{"compound": "Ba2InTe4", "space_group": "P21/m", "system": "+1% biaxial strain in the (001) plane", "method": "DFT (r2SCAN)", "unit-cell parameter a [Å]": 8.454, "b [Å]": 6.903, "lattice parameter c [Å]": 9.883, "volumetric mass density [g/cm3]": 5.431, "nearest-neighbor distance averaged over all atoms [Å]": 3.008, "shortest Ba nearest-neighbour distance [Å]": 3.559}
{"compound": "CrMoIr2", "space_group": "P2/m", "method": "OFR2", "power reflection coefficient at 589 nm [%]": 64.50, "index of refraction at 589 nm": 5.126, "extinction coefficient κ (λ = 589 nm)": 4.498, "index of refraction at 193 nm": 1.010, "extinction coefficient κ (λ = 193 nm)": 2.829}
{"compound": "Zr4RuAlC2", "space_group": "P-6m2", "system": "under 4 GPa pressure", "method": "PBEsol+DMFT", "long-time d-shell moment in the paramagnet (maximum over sites) [μ_B]": 0.163, "maximum short-time (τ = 0) d-shell moment [μ_B]": 1.490, "quasiparticle mass renormalization": 1.075}
{"compound": "Cs2InBiBr6", "space_group": "Fm-3m", "method": "r2SCAN0", "theoretical lowest direct bandgap [eV]": 2.084}
{"compound": "CdSb2", "space_group": "Pa-3", "method": "PET-MAD-S 1.6 (machine-learned potential)", "bulk modulus K [GPa]": 42}
{"compound": "Zn3Al2S5Se", "space_group": "R3", "system": "under biaxial strain of +2% in the (0001) plane", "method": "hybrid DFT (HSE06)", "perpendicular strain ε⊥ along the (0001) normal [%]": -1.051}
{"compound": "Ta2Cr2AlC3", "space_group": "P63/mmc", "method": "DFT (r2SCAN)", "density of electronic states g(E) within roughly 0.4 eV on either side of the Fermi level [states/eV per atom]": 0.234, "spin polarization around the Fermi energy [%]": 1.29, "maximum spin magnetic moment on a single atom [μ_B]": 1.707}
{"compound": "Mg2BeZn2Te5", "space_group": "I-4m2", "system": "[110] axis strained uniaxially by -0.8%", "method": "MS0", "strain energy per atom [meV per atom]": 0.067, "uniaxial stress (tension positive) [GPa]": -0.229}
{"compound": "Ba2TlSbO6", "space_group": "Fm-3m", "system": "(001) in-plane biaxial strain of -4.5%, no out-of-plane cell relaxation", "method": "hybrid DFT (HSE06)", "theoretical lowest direct bandgap [eV]": 1.903, "strain energy per atom [meV per atom]": 74.11, "average in-plane stress (tensile positive) [GPa]": -20.06}
{"compound": "CO2", "space_group": "Pbcn", "system": "at 1.5 GPa", "method": "CHGNet 0.3.0+D3(BJ) (machine-learned potential)", "remark": "without LO-TO splitting", "ω_max(Γ) [1/cm]": 2375, "experiment": "CO2 (alpha-CO2 (cubic), Pa-3): highest zone-centre phonon 2344 cm⁻¹ (film, 65 K, infrared transmission spectroscopy)"}
{"compound": "Zr4NiPd3P4", "space_group": "Fmm2", "method": "rev-vdW-DF2", "cell volume per atom [Å³/atom]": 18.7}
{"compound": "Co3Ag4Cu", "space_group": "P2/m", "method": "PET-OMat-S (machine-learned potential)", "enthalpy of formation [eV atom⁻¹]": 0.38}
{"compound": "LiYNiSn", "space_group": "F-43m", "method": "DFT (r2SCAN)", "enthalpy of formation [eV atom⁻¹]": -0.63}
{"compound": "Ru2Co11NiZn2", "space_group": "I4/mmm", "method": "SOGGA11", "total magnetic moment per atom [μB per atom]": 0.64}
{"compound": "Ba3NiRu2Ir3As6", "space_group": "F222", "system": "under biaxial strain of +2.4% in the (100) plane", "method": "DFT (r2SCAN)", "unit-cell parameter a [Å]": 5.730, "b [Å]": 13.06, "lattice parameter c [Å]": 17.67, "volumetric mass density [g/cm3]": 8.532, "nearest-neighbor distance averaged over all atoms [Å]": 2.635, "shortest Ir nearest-neighbour distance [Å]": 2.434}
{"compound": "H4FeO2Br2", "space_group": "C2/m", "method": "PBEsol+SOC", "theoretical band gap [eV]": 0.00}